In the lab, unstrained AlAs (F-43m) shows a volume of 22.67 Å³/atom (diffraction).
Q: What does DFT (PBEsol) give for zinc-blende aluminium arsenide (+1% biaxial strain in the (111) plane)?
A: The volume per atom is 23.3 Å³/atom.

Task: estimate the DFT (r2SCAN) result for IrCu (P-6m2).
Answer: formation energy per atom 0.13 eV/atom

As measured, MgB2 (P6/mmm) at ambient pressure has a = 3.086, c = 3.521 Å (polycrystal, 298 K, sintered 1100 C 1 h, XRD Rietveld refinement) and a density of 2.62 g/cm³ (theoretical (X-ray) density).
Task: estimate the DFT (PBEsol) result for AlB2-type magnesium diboride (P6/mmm, no. 191) (at 10 GPa).
Answer: a-axis length 3.012 Å, c-axis lattice parameter 3.407 Å, density 2.849 g/cm3, avg. NN distance r$_{NN}$ 1.971 Å, shortest Mg–X distance (X in the first shell) 2.434 Å and maximum first-shell Mg–neighbour separation r$_{max}$ 2.434 Å

Q: What does TPSS give for Na$_4$IBr$_3$ (Pm-3m, no. 221)?
A: The volume per atom is 29.3 Å³/atom.

Task: estimate the PET-OMat-S (machine-learned potential) result for tetragonal Ti2MoCN2 (I4mm).
Answer: lowest zone-center optical phonon frequency (negative if imaginary) 124.0 cm^-1

Q: What does DFT (PBEsol) give for ZrOs (Pm-3m, no. 221)?
A: The electron-phonon mass enhancement parameter λ is 0.128 and the electron MFP at room temperature is 49.38 nm.

Measurements on HgTe (F-43m) find a volume of 33.50 Å³/atom (diffraction).
Q: What does optB88-vdW give for HgTe (F-43m)?
A: The volume per atom is 35.1 Å³/atom.

Q: What does DFT (PBEsol) give for rock-salt sodium fluoride (Fm-3m, no. 225) (-3% uniaxial strain along [110], other dimensions held)?
A: The direction-averaged hole mass m$_h$ (harmonic mean) is 2.255 m₀, the strain energy E$_s$ is 3.701 meV/atom and the uniaxial tensile stress (negative in compression) is -3.015 GPa.